Calculated properties

## orthorhombic Cd3HgS2Se2 (Pmm2), -1.5% biaxial strain in the (100) plane
Stillinger-Weber (force field) results
strain-induced change in total energy: 4.266 meV/atom
half-trace of the in-plane stress tensor (compression negative): -1.768 GPa

## trigonal Pb2GeSiO8 (P3m1), on the lattice of Sn2GeSiO8
GGA-PBE results
calculated smallest valence-to-conduction band gap at the same k-point: 0.521 eV

## monoclinic MgZnO2 (Cm)
GGA-PBEsol results
calculated smallest valence-to-conduction band gap at the same k-point: 1.755 eV
measured: MgZnO2 (alloy, P63mc): band gap 4.5 eV (film)

## hexagonal PbZnSSe (P-6m2)
HSEsol results
calculated band gap: 0.00 eV

## tetragonal FeGa3 (P4_2/mnm), +2.4% biaxial strain in the (001) plane, other dimensions held
r²SCAN results
strain-induced change in total energy: 14.78 meV/atom
half-trace of the in-plane stress tensor (compression negative): 6.192 GPa

## orthorhombic La3CrPbO8 (Cmcm)
PBE+U results
V/N: 16.4 Å³ per atom

## LaNbO4 (P2/c), on the lattice of YNbO4
GGA-PBEsol results
average nearest-neighbor distance: 1.953 angstrom
mean distance d_avg of the 8 nearest atoms from the La site: 2.374 angstrom

## GeBi2Se2Te2 (R-3m)
LDA results
V/N: 27.6 Å³ per atom

## hexagonal Hf5ZrN6 (P-6m2), -3% biaxial strain in the (0001) plane
PET-MAD-S 1.6 (machine-learned potential) results
strain-induced change in total energy: 36.59 meV/atom
half-trace of the in-plane stress tensor (compression negative): -18.48 GPa

## monoclinic GaAlN2 (Cm)
MACE-MPA-0+D3(BJ) (machine-learned potential) results
E_f: -1.09 eV/atom

## rhombohedral Pd4GeSi3 (R3)
r²SCAN results
E_f: -0.29 eV/atom

## orthorhombic Si2CN4 (Aea2), -1.2% biaxial strain in the (001) plane
GGA-PBEsol results
strain-induced change in total energy: 4.991 meV/atom
half-trace of the in-plane stress tensor (compression negative): -4.023 GPa

## hexagonal V2CO (P-6m2)
GGA-PBE results
D(E) averaged from about 0.2 eV below to about 0.2 eV above E_F: 0.412 states/eV per atom
average Fermi velocity: 2.539 10⁵ m/s

## anatase TiO2 (I4_1/amd)
MACE-MPA-0+D3(BJ) (machine-learned potential) results
lowest zone-centre optic mode frequency (negative when imaginary): 112.1 cm⁻¹

## Re2Mo2S5Se3, sheet
PBEsol+SOC results
remark: doubtful
CBM depth below vacuum: 4.32 eV

## trigonal MgHg3Zn2S6 (P3m1)
PET-MAD-S 1.6 (machine-learned potential) results
remark: without LO-TO splitting
highest optical phonon frequency at Γ: 384 cm⁻¹